{"formula": "Sr3CaSi8", "sg": "C222", "xc": "r2SCAN", "formation energy [eV/atom]": -0.40}
{"formula": "Ga3PAsSb", "sg": "Imm2", "xc": "WC", "remark": "doubtful: the gap is so narrow that the bands may be inverted", "hole mass (harmonic mean over directions) [m_e]": 0.066}
{"formula": "SbI3Cl8", "sg": "P-1", "case": "substitutional Se on the Cl site (site 2 of 4), site fraction 1/24", "xc": "r²SCAN+D3(BJ)", "net spin moment of the cell [μB]": 1, "largest spin moment on one atom [μB]": 0.417}
{"formula": "MnP-type IrSi", "xc": "PBE+rVV10L", "density of states within about 0.4 eV of the Fermi level [states/eV per atom]": 0.387}
{"formula": "LiPtGa2", "sg": "Fm-3m", "case": "substitutional Mg on the Ga site, site fraction 1/16", "xc": "AM05", "density of states within about 0.4 eV of the Fermi level [states/eV per atom]": 0.238}
{"formula": "KLaTi2O6", "sg": "Fm-3m", "xc": "PBE+U", "mean electron effective mass [m_e]": 0.67}
{"formula": "CoAg", "sg": "P-6m2", "xc": "PBE", "net magnetic moment [μB/atom]": 0.85}
{"formula": "t-Te(0001) slab", "case": "thickness t = 6.0 Å", "xc": "HSE06", "calculated band gap [eV]": 0.89, "observed": "bulk Te (P3121): band gap = 0.33 eV (0 K)"}
{"formula": "rutile GeO2", "sg": "P4_2/mnm", "xc": "rigid-ion Morse (force field)", "volume [Å³/atom]": 9.4, "observed": "volume = 9.20 Å³/atom (diffraction)"}
{"formula": "Cd3PbSe4", "sg": "Pm-3m", "xc": "SCAN", "remark": "doubtful: it includes the strain energy of another functional's geometry", "energy of mixing from PbSe and CdSe in the Fm-3m structure [meV/atom]": 40.77}
{"formula": "Li4TaNb3O12", "sg": "R3", "xc": "MACE-MPA-0 (machine-learned potential)", "formation energy [eV/atom]": -2.70}
{"formula": "FeSb2(010) slab", "sg": "Pnnm", "case": "thickness t = 16.1 Å", "xc": "PBE", "remark": "doubtful", "work function [eV]": 4.63}
{"formula": "SnS", "sg": "Pnma", "case": "(010) surface, 4.0 Å film", "xc": "PBEsol", "electron affinity [eV]": 3.98, "observed": "SnS (Pnma): electron affinity = 3.65 eV (single crystal, 300 K, XPS and IPES)"}
{"formula": "TiTaRu2", "sg": "P4/mmm", "case": "neutral Ru-on-Ta antisite, 32-atom cell", "xc": "r2SCAN", "density of states within about 0.4 eV of the Fermi level [states/eV per atom]": 0.506}
{"formula": "MgIn2Se4", "sg": "R-3m", "xc": "vdW-DF-cx", "calculated band gap [eV]": 0.27}
{"formula": "NbCrN", "sg": "P4/nmm", "xc": "PBE", "density of states within about 0.4 eV of the Fermi level [states/eV per atom]": 0.404}
{"formula": "Ge3Si3N8", "sg": "Pm", "case": "substitutional Sb on the Si site (site 3 of 3), site fraction 1/6", "xc": "SCAN", "calculated widest gap near the Fermi level [eV]": 1.768, "calculated gap between filled and empty levels [eV]": 0.000}
{"formula": "Pt", "sg": "Fm-3m", "case": "(110) surface, 4.2 Å film", "xc": "r²SCAN+rVV10", "density of states within about 0.2 eV of the Fermi level [states/eV per atom]": 2.305}
{"formula": "Hf2Sn2S3Se5", "sg": "Pm", "xc": "PBE+D3(BJ)", "volume [Å³/atom]": 24.2}
{"formula": "HfNbTi2O8", "sg": "P1", "case": "neutral Nb on the Ti site (site 1 of 2), 36-atom simulation cell", "xc": "PBEsol", "mean outward shift of the defect site's first shell of neighbours [Å]": 0.068, "largest shift of a host atom [Å]": 0.362}
{"formula": "Fe3Au5", "sg": "P2/m", "xc": "EAM (force field)", "bulk modulus [GPa]": 165}
{"formula": "In3Ga3P5Sb", "sg": "Pm", "xc": "PBEsol+D3(BJ)", "calculated band gap [eV]": 0.00}
{"formula": "FeCoB2(010) slab", "sg": "Pmc2_1", "case": "thickness t = 7.8 Å", "xc": "PBEsol", "density of states within about 0.2 eV of the Fermi level [states/eV per atom]": 0.776, "spin polarisation near the Fermi level [%]": -27.01, "largest spin moment on one atom [μB]": 1.967}
{"formula": "SnSiO4", "sg": "C2221", "xc": "HSE06", "calculated band gap [eV]": 4.75}
{"formula": "δ1-MoN(11-20) slab", "case": "thickness t = 7.2 Å", "xc": "PBE", "work function [eV]": 4.31, "observed": "MoN (phase not stated): work function = 5.33 eV (capacitor top electrode material)"}
{"formula": "antifluorite Li2Se(111) slab", "case": "thickness t = 6.9 Å", "xc": "PBE0@PBE", "calculated band gap [eV]": 4.73}
{"formula": "MgHgZn3S5", "sg": "Cm", "case": "neutral Hg-on-Zn antisite (site 1 of 3), 30-atom cell, from the pure elements", "xc": "SevenNet-l3i5 (machine-learned potential)", "formation energy [eV]": 1.42}
{"formula": "Janus PtSSe", "case": "two-dimensional (2D) nanosheet, 5-layer slab", "xc": "PBE", "remark": "doubtful", "density of states within about 0.2 eV of the Fermi level [states/eV per atom]": 0.165}
{"formula": "Pd3AuInSn", "sg": "P3m1", "xc": "PBE", "lattice constant a [Å]": 4.620, "lattice constant c [Å]": 5.720}
{"formula": "TeSe", "sg": "C2", "case": "(100) surface, 5.6 Å film", "xc": "PBEsol", "surface energy [J/m2]": 0.33}
{"formula": "Bi2Sb2Te3Se3", "sg": "Pm", "xc": "PET-OMAD-S+D3(BJ) (machine-learned potential)", "volume [Å³/atom]": 28.1}
{"formula": "GeSiC2", "sg": "P3m1", "case": "neutral C on the Si site (site 2 of 2), 32-atom simulation cell, with respect to the elemental phases", "xc": "BLYP", "remark": "doubtful: it includes the strain energy of another functional's geometry", "formation energy [eV]": 3.35}